We ran rev-vdW-DF2 on orthorhombic GeS (+1% isotropic strain within the (100) plane) and found that its mean atomic volume is 21 Å³ per atom. In experiments on unstrained GeS (Pnma), the volume is 20.48 Å³/atom (diffraction).
We ran PBE on Cu2O (Pn-3m) (-3% uniaxial strain along [111]) and found that its mean atomic volume is 13 Å³ per atom. Experiment gives unstrained Cu2O (Pn-3m) a volume of 12.97 Å³/atom (diffraction).
We ran SevenNet-l3i5 (machine-learned potential) on zinc-blende ZnSe (F-43m) and found that its mean atomic volume is 24 Å³ per atom. Experimentally, it has a volume of 22.76 Å³/atom (diffraction).
When monoclinic Ta3NbN4O4 (Cm, No. 8) (+2% isotropic strain within the (001) plane) is calculated with PBEsol, the calculated minimum direct band gap is 2.174 eV.
When tetragonal KCdSb (P4/nmm, No. 129) (+1.5% strain along the [110] axis, no transverse cell relaxation) is calculated with SevenNet-0+D3(BJ) (machine-learned potential) (remark: without LO-TO splitting), the top zone-centre optical mode is 129 cm^-1.
When trigonal Sn3C2Ge (P3m1, No. 156) (under an applied pressure of 12 GPa) is calculated with PBEsol, the volumetric change is -10.97 %.
When hexagonal NbWSe4 (P-6m2, No. 187) (-1.2% isotropic strain within the (0001) plane) is calculated with GFN1-xTB (tight binding), the lowest Γ-point phonon frequency excluding acoustic modes (imaginary reported as negative) is 13.22 cm^-1.
When monoclinic TaNbO5 (Pm, No. 6) (+2.4% isotropic strain within the (010) plane) is calculated with HSE06@PBE, the calculated bandgap energy is 3.9 eV.
When a two-dimensional structure of WS2 (uniaxial strain of +3% parallel to the shortest primitive vector) is calculated with PBE, the work function is 5.7 eV.
We ran PBE on monoclinic Mg2ZnO3 (C2/m, No. 12) and found that its shortest Zn–neighbor distance in the first coordination shell is 2.160 Å and its longest Zn bond length in the first coordination shell is 2.172 Å.
When monoclinic HfTiIr2Si4 (Pm, No. 6) (under an applied pressure of 4.5 GPa) is calculated with PBEsol, the density of states N(E) averaged over approximately EF ± 0.2 eV is 0.542 states/eV per atom.
We ran CHGNet 0.3.0 (machine-learned potential) on Be3Ti (R-3m) (+2.4% uniaxial strain along [11-20], other dimensions held) and found that its total energy per atom referenced to zero strain is 3.721 meV per atom and its uniaxial stress (+ tensile, − compressive) is 4.773 GPa.